r²SCAN gives RaPd2S4 (P21/m) a volume per atom of 23 Å3/atom.
r²SCAN gives GaAgLa (Pmma) a volume per atom of 25 Å3/atom.
r2SCAN+rVV10 gives PaTlS3 (R-3) a volume per atom of 30 Å3/atom.
r²SCAN predicts that CsCl-type MoTa has a volume per atom of 17 Å3/atom.
r²SCAN gives Y3Co2Sn4 (C2/m) a volume per atom of 23 Å3/atom.
r²SCAN predicts that Li6AsP (P-6m2) has a volume per atom of 15 Å3/atom.
r²SCAN predicts that Cu2EuSrS2F2 (P4mm) has a volume per atom of 17 Å3/atom.
r²SCAN gives Ir3SrGe2 (P6/mmm) a volume per atom of 18 Å3/atom.
r²SCAN gives GaPt4La2Sb3 (P-4m2) a volume per atom of 22 Å3/atom.
r²SCAN gives Al4AgSr3 (Pmmn) a volume per atom of 29 Å3/atom.
r²SCAN gives Cu3Ru6Sb8 (P-3m1) a volume per atom of 19 Å3/atom.
r²SCAN gives Y2RuIr (P4/mmm) a volume per atom of 20 Å3/atom.
r2SCAN+rVV10 predicts that Ag2SeBr5 (Cmcm) has a volume per atom of 28 Å3/atom.
r²SCAN gives Li2Al2Si3O10·2H2O (Fdd2) a volume per atom of 11 Å3/atom.
r²SCAN predicts that InCuRuSc (Pmmm) has a volume per atom of 16 Å3/atom.
r2SCAN+rVV10 gives C14H14N4 (P-1) a volume per atom of 9 Å3/atom. Measurements on it find a volume of 9.45 Å³/atom (110 K, diffraction).
r²SCAN predicts that Au2HgO4 (I41/a) has a volume per atom of 13 Å3/atom.
r²SCAN predicts that AgRhY (P63/mmc) has a volume per atom of 19 Å3/atom.
r²SCAN predicts that PtV12Si3 (Pmmm) has a volume per atom of 13 Å3/atom.
r2SCAN+rVV10 gives C2H10N2O8P2Zn2 (C2/c) a volume per atom of 9 Å3/atom. When C2H10N2O8P2Zn2 (C2/c) is measured, the volume is 9.42 Å³/atom (293 K, diffraction).
r²SCAN gives WZnSr2O6 (P21/c) a volume per atom of 12 Å3/atom. Experiment gives WZnSr2O6 (P21/c) a volume of 12.52 Å³/atom (diffraction).
r²SCAN gives BaRhGa4 (Pmma) a volume per atom of 21 Å3/atom.
r²SCAN predicts that Mg2SrBa (Cm) has a volume per atom of 39 Å3/atom.
r2SCAN+U+rVV10 predicts that MnAg2LaCl8 (P-1) has a volume per atom of 25 Å3/atom.
r²SCAN predicts that U7K2O22 (Pbam) has a volume per atom of 16 Å3/atom. In the lab, it shows a volume of 15.79 Å³/atom (diffraction).
r²SCAN predicts that Cu3AgF6 (C2/m) has a volume per atom of 12 Å3/atom.
r²SCAN gives CoAl2 (P4/mmm) a volume per atom of 15 Å3/atom.
r²SCAN predicts that PdSc3N (Cmcm) has a volume per atom of 17 Å3/atom.
r²SCAN gives Pd3Bi2O8 (C2/m) a volume per atom of 14 Å3/atom.
r²SCAN gives Ga5Ag3Sr2 (Ibam) a volume per atom of 22 Å3/atom.
r2SCAN+rVV10 gives TaNa3Se3S (R3m) a volume per atom of 43 Å3/atom.
r²SCAN predicts that CoLa2CaBa (P4/mmm) has a volume per atom of 37 Å3/atom.